Computed values

At the r2SCAN level, dihafnium sulfide [Cmcm] shows a calculated band gap of 0.00 eV.

At the r2SCAN+SOC level, a (0 1 0)-oriented surface of CdSiN$_{2}$ [Pna2$_{1}$] (16.7 Å thin film) shows a calculated band gap of 1.87 eV.

At the HSE06+D3 level, ScSiTe$_{3}$ [P$\bar{3}$1m] shows a calculated band gap of 1.24 eV.

At the r2SCAN+rVV10 level, In8Al2As8BiSb [Pm] shows a calculated band gap of 0.00 eV.

According to evGW0@r2SCAN, Pb4SnGeBr12 [C2/m] has a calculated band gap of 3.23 eV.

According to HISS, the (11-20) surface of CoCu3Al6 [P3m1] (4.1 Å film) has a calculated band gap of 0.00 eV.

According to HSE06, a (0 0 1)-oriented surface of Y$_{2}$Ge$_{3}$ [Immm] (4.2 Å thin film) has a calculated band gap of 0.00 eV.

According to PBEsol, Co6Ga2Al4ZnIn [C2/m] has a calculated band gap of 0.00 eV.

According to HISS+SOC, a (10$\bar{1}$0)-oriented surface of LaScNiP$_{2}$ [P6$_{3}$mc] (10.4 Å thin film) has a calculated band gap of 0.00 eV.

According to PBEsol+DMFT, D022 vanadium trialuminide has a calculated band gap of 0.00 eV.

According to PBEsol, a (1 1 0)-oriented surface of TaNi$_{2}$Al$_{3}$ [P4/mmm] (4.0 Å thin film) has a calculated band gap of 0.00 eV.

According to HSE06, EuAuAs [P6$_{3}$/mmc] has a calculated band gap of 0.00 eV. In experiments on EuAuAs (P63/mmc), the band gap is 0 eV (metallic, no gap).

According to HSE12s, InAl$_{2}$NP$_{2}$ [Imm2] has a calculated band gap of 1.76 eV.

According to HISS, ZnAlAsS [R3m] has a calculated band gap of 2.63 eV.

According to GW (G₀W₀@r2SCAN), Al$_{3}$GaSe$_{4}$TeS [Pm] has a calculated band gap of 3.33 eV.

According to optB88-vdW, Sr$_{6}$GeN$_{2}$ [C2/m] has a calculated band gap of 0.00 eV.

At the r2SCAN+D3(BJ) level, TaSn3S6Se2 [Pm] shows a calculated band gap of 0.00 eV.

At the HSE06 level, Ta2SnO6 [C2/m] shows a calculated band gap of 3.40 eV.

At the optB88-vdW level, Ba$_{2}$TiSe$_{4}$ [I4/mmm] (remark: doubtful: the cell's symmetry or starting geometry may have kept it from a lower structure) shows a calculated band gap of 0.00 eV.

At the HSE06 level, a (0 1 0)-oriented surface of CdZnS$_{2}$ [Pmc2$_{1}$] (6.9 Å thin film) shows a calculated band gap of 3.02 eV.

According to OFR2, Y4In2O [P21/m] has a calculated band gap of 0.00 eV.

At the rMS-RPBEl level, Fe$_{5}$Al$_{4}$Si [P4/mmm] shows a calculated band gap of 0.00 eV.

At the r2SCAN level, CdMg$_{4}$ZnTe$_{6}$ [Cm] shows a calculated band gap of 2.34 eV.

According to PBEsol, rock-salt magnesium oxide has a calculated band gap of 4.65 eV. Experiment gives MgO (Fm-3m) a band gap of 7.77 eV (reflectance).